Calculated properties

[HSE06] intermetallic LaAg4In (F-43m, no. 216): calculated minimum direct band gap = 0.641 eV, Hill-averaged shear modulus G_H = 35.09 GPa, Young's modulus E in the Hill approximation = 91.32 GPa, C11 = 111.9 GPa, C12 = 58.91 GPa, C44 = 42.36 GPa
[HSE06] orthorhombic zinc germanium dinitride, -1% uniaxial strain along [100]: calculated minimum direct band gap = 3.247 eV [lab value: unstrained ZnGeN2 (Pna21): band gap = 3.2 eV]
[HSE06] ordered In0.4Al0.6N (R3m, no. 160), at 20 GPa: calculated minimum direct band gap = 2.330 eV
[HSE06] SrAgSCl (P4/nmm): calculated minimum direct band gap = 2.204 eV
[HSE06] Ge6S2Se3Te (P2/m, no. 10): calculated minimum direct band gap = 0.158 eV
[TASK] ordered Ga0.25Al0.75As (P3m1, no. 156): calculated minimum direct band gap = 2.196 eV [lab value: Ga0.25Al0.75As (alloy, F-43m): smallest direct gap = 2.42 eV (300 K, Schottky barrier photoresponse)]
[HSE06] rutile SnO2 (P42/mnm): calculated minimum direct band gap = 2.839 eV [lab value: band gap = 3.6 eV (bulk)]
[HSE12s] K2NaLiSSe (Pmm2): calculated minimum direct band gap = 3.512 eV
[PBEsol] ordered In0.75Al0.25As (I-42m, no. 121): calculated minimum direct band gap = 0.165 eV
[AM05] RbRhS2 (rubidium rhodium sulfide) (P-3m1, no. 164): calculated minimum direct band gap = 1.165 eV
[HSE06] Zn2SiSeS3 (P1): calculated minimum direct band gap = 3.483 eV
[HSE06] NaRbK2OI2 (I4mm): calculated minimum direct band gap = 2.482 eV
[HSE06] W2AlGaS8 (tungsten aluminum gallium sulfide) (Cm, no. 8), +6.75% shear strain between [010] and [100]: calculated minimum direct band gap = 1.005 eV
[HISS] HgIn4As4O (R3m, no. 160): calculated minimum direct band gap = 0.171 eV
[DD-r2SCANH] cubic diamond (carbon), -2.4% uniaxial strain along [111]: calculated minimum direct band gap = 7.024 eV [lab value: unstrained C (diamond, Fd-3m): smallest direct gap = 7.12 eV (natural diamond, onset of direct absorption, optical absorption)]
[AM05] half-Heusler TiPtGe (F-43m, no. 216), +1% uniaxial strain along [111]: calculated minimum direct band gap = 1.729 eV
[HSE06] In8P3As4Sb (Pm, no. 6): calculated minimum direct band gap = 0.341 eV, hole effective mass (harmonic mean over directions) = 0.104 m_0
[sX-LDA] chalcostibite copper antimony disulphide, at 2 GPa: calculated minimum direct band gap = 1.596 eV [lab value: CuSbS2 (Pnma) at ambient pressure: smallest direct gap = 1.6 eV (300 K, optical absorption)]
[revM11] Al3NAs2 (I-4m2, no. 119), +1.5% biaxial strain in the (001) plane: calculated minimum direct band gap = 5.883 eV
[HSE06+D3(BJ)] In3GaSe3S (R3m): calculated minimum direct band gap = 1.249 eV, hole effective mass (harmonic mean over directions) = 0.259 m_0, Hill-averaged shear modulus G_H = 19.63 GPa, Young's modulus E in the Hill approximation = 49.51 GPa, C11 = 84.44 GPa, C12 = 26.58 GPa
[LDA] InTe (indium(II) telluride) (R3m, no. 160), -3% biaxial strain in the (0001) plane: calculated minimum direct band gap = 0.754 eV [lab value: unstrained InTe (I4/mcm): band gap = 0.22 eV (polycrystal, optical absorption)]
[HSE06] YScN2 (yttrium scandium nitride) (R3m, no. 160): calculated minimum direct band gap = 1.628 eV
[r2SCANh+SOC] SrPtTeO6 (P312, no. 149), -1.5% biaxial strain in the (0001) plane: calculated minimum direct band gap = 3.746 eV
[HSE06] InGa3P2Sb2 (P-4m2, no. 115), -1% biaxial strain in the (001) plane: calculated minimum direct band gap = 0.766 eV, energy difference ΔE with respect to the unstrained lattice = 1.721 meV/atom, average in-plane stress (σ_xx + σ_yy)/2 (tensile > 0) = -1.081 GPa